Compound & Symmetry & Case & Method & Calculated E$_{gap}$ [eV] & measured \\
\hline
PbSnSSe & P4/mmm & +1% uniaxial strain along [110] & DFT-PBE & 0.0 & - \\
AgNaBeF4 & P63 & - & HSE06@PBE & 4.6 & - \\
RhRu$_{3}$N & Pm$\bar{3}$m & - & DFT-PBE & 0.0 & - \\
WTaSTe3 & P3m1 & - & DFT-PBEsol & 0.0 & - \\
ordered W$_{0.75}$Mo$_{0.25}$Se$_{2}$ & Pmm2 & - & PBE0 & 2.0 & - \\
TaBiBa$_{2}$O$_{6}$ & R$\bar{3}$ & - & DFT-PBEsol & 2.5 & TaBiBa2O6 (R-3): band gap 3.2 eV (film, 40 nm, optical absorption) \\
ScSi$_{2}$TaO$_{8}$ & I$\bar{4}$m2 & +0.75% (110) biaxial strain & DFT-PBEsol & 3.6 & - \\
wurtzite ZnTe & P63mc & - & hybrid DFT (HSE06) & 2.3 & ZnTe (P63mc): band gap 2.3 eV (nanostructure, micro-photoluminescence of single nanowires at room temperature) \\
Ba$_{2}$InTaO$_{6}$ (barium indium tantalate) & P4/mmm & -1% (110) biaxial strain & HSE06@PBE & 2.2 & - \\
CO$_{2}$ (carbon dioxide) & P4$_{2}$/mnm & - & HSE06@PBE & 1.9 & - \\
ReW$_{2}$S$_{6}$ & - & freestanding sheet & BLYP & 0.0 & - \\
Pb2HfSnO6 & P4/mmm & at 5 GPa & PBE0@PBE & 4.3 & - \\
B27 titanium monosilicide & - & +3% [100] uniaxial strain & DFT (LDA) & 0.0 & unstrained TiSi (Pnma): band gap 0 eV (metallic, no gap) \\
CoTiLiNaO$_{4}$ & Cm & shear strain of +3% between the [001] and [010] directions & PW91 & 0.2 & - \\
ordered W$_{0.5}$Mo$_{0.5}$S$_{2}$ & - & freestanding sheet, uniaxial strain of +1.5% in the sheet plane, transverse to the shortest primitive vector & DFT (LDA) & 1.5 & - \\
GaAlAs2 & P3m1 & - & GW (G0W0@PBE) & 1.5 & - \\